Computed values

Calculations on TiNi2Si3 (space group R3m) (at 1.5 GPa) with WC yield a calculated E_gap of 0.00 eV.
With DD-r2SCANH, we obtain for triclinic C10H6Cl2N2S2 (space group No. 2) (under 1 GPa) a calculated direct band gap of 4.540 eV.
With SevenNet-l3i5 (machine-learned potential), we obtain for orthorhombic LaPb2 (space group No. 65) (remark: doubtful: it relaxed to a cell whose proportions differ from the given one's by over 8%) a bulk modulus K of 48 GPa.
With DFT-PBEsol, we obtain for hexagonal URhIn (space group No. 189) an atomic volume of 20.0 Å^3/atom.
With DFT-PBEsol, we obtain for monoclinic InAl3N4 (space group No. 6) (under biaxial strain of +1% in the (001) plane) a maximum distance from Al to its first-shell neighbors of 1.961 Å and an out-of-plane strain ε_⊥ for the (001) orientation of -0.694 %.
Calculations on orthorhombic KNbO3 (under 7.5 GPa) with mTASK yield an electron band mass of 0.48 m_e.
With PET-OMat-S (machine-learned potential), we obtain for rhombohedral Sc3Rh4Zn (space group No. 166) (remark: without LO-TO splitting) a highest Γ-point phonon frequency of 266 cm-1.
With DFT-PBEsol, we obtain for HfTiAl (space group P63/mmc) an E_f of -0.24 eV per atom.
With AM05, we obtain for GeTiO3 (space group P4mm) (at 16 GPa) a hole effective mass (harmonic mean over directions) of 0.505 m_e.
With DFT-PBEsol, we obtain for orthorhombic ScAuSn (space group No. 62) an atomic volume of 20.4 Å^3/atom. When ScAuSn (F-43m) is measured, the volume is 22.04 Å³/atom (diffraction).
Calculations on GeSiC (space group P-3m1) with optB88-vdW yield a DOS within ~0.2 eV of E_F of 0.174 states/eV per atom.
Calculations on tetragonal MgAgP (space group No. 129) with DFT-HSE06 yield a C44 of 41.58 GPa, a Poisson's ratio (Hill) of 0.304, an aggregate compressional wave velocity V_P of 5.103 km/s, a transverse acoustic velocity v_T in polycrystalline form of 2.709 km/s and a Debye temperature (elastic) of 345.8 K.
With DFT-PBEsol, we obtain for Cs6OS2 (space group P-3m1) (at 0.5 GPa) a median optical transition energy of 5.477 eV.
Calculations on Y2Zr2S7 (space group Fd-3m) with DFT-PBEsol yield a bulk modulus K of 83 GPa.
Calculations on trigonal Ga4Al4Te3SeS4 (space group No. 156) (uniaxial strain ε = -3% along [11-20]) with r2SCAN+D3(BJ) yield an electron band mass of 0.51 m_e.
With r2SCAN+SOC, we obtain for La2Zn5Ga3 (space group P-4m2) (remark: doubtful) a DOS within ~0.2 eV of E_F of 0.326 states/eV per atom.
Calculations on rhombohedral Mg4Zn3O7 (space group No. 166) (under 2 GPa) with DFT-r2SCAN yield a unit-cell edge length a of 2.982 Å, a lattice constant c of 51.08 Å, a mass per unit volume of 5.132 g/cm3, an average nearest-neighbor distance of 2.099 Å, a d_min(O–first shell) of 2.085 Å and a maximum distance from O to its first-shell neighbors of 2.132 Å.
Calculations on beta-ZnMoO4 with WC (remark: doubtful: it includes the strain energy of another functional's geometry) yield an E_f of -1.84 eV per atom. Experiment gives ZnMoO4 (P-1) a formation enthalpy of -1139.7 kJ/mol.
Calculations on rhombohedral Ca4ZnSn2 (space group No. 166) with DFT-r2SCAN yield a unit-cell edge length a of 5.340 Å, a lattice constant c of 26.11 Å, a mass per unit volume of 3.579 g/cm3 and an average nearest-neighbor distance of 3.245 Å.
With r2SCAN+D4, we obtain for MgZn3O4 (space group Pmc21) (+4.5% shear strain between [010] and [001]) a calculated E_gap of 1.79 eV. Experiment gives MgZn3O4 (alloy, P63mc) a band gap of 3.83 eV (film, optical absorption).
Calculations on monoclinic Sr4Ni3PdIn4 (space group No. 6) (under biaxial strain of -2% in the (010) plane) with DFT-PBEsol (remark: doubtful) yield a total energy per atom referenced to zero strain of 4.923 meV per atom.
With PET-OMat-S (machine-learned potential), we obtain for tetragonal MoCo4Ga3 (space group No. 139) an atomic volume of 12.5 Å^3/atom.
Calculations on Mg4Au3In (space group R-3m) with BLYP yield a DOS within ~0.2 eV of E_F of 0.299 states/eV per atom.
Calculations on orthorhombic La2Co2PbGe3Si2 (space group No. 46) with DFT (LDA) yield a DOS within ~0.4 eV of E_F of 0.387 states/eV per atom.